Formula; Symmetry; Case; Theory; Computed smallest direct gap [eV]; measured
MgZn2O3 (magnesium zinc oxide); P-3m1, #164; -; WC; 1.530; MgZn2O3 (alloy, P63mc): band gap 3.99 eV (film, optical transmission)
Cd2Zn3Te5 (cadmium zinc telluride); I-4m2, #119; -; LDA; 0.659; Cd0.4Zn0.6Te (alloy, zincblende, F-43m): optical gap 1.7 eV (film, direct, thermally evaporated, annealed at 400 C in Ar, UV-VIS-NIR spectroscopy)
ZnSc2SnN4; Pm; on the lattice of ZnGa2SnN4; HSEsol; 2.507; -
C4HN5; P2_1/c, #14; (010) biaxial strain, ε = +2.4%; vdW-DF-cx; 4.099; -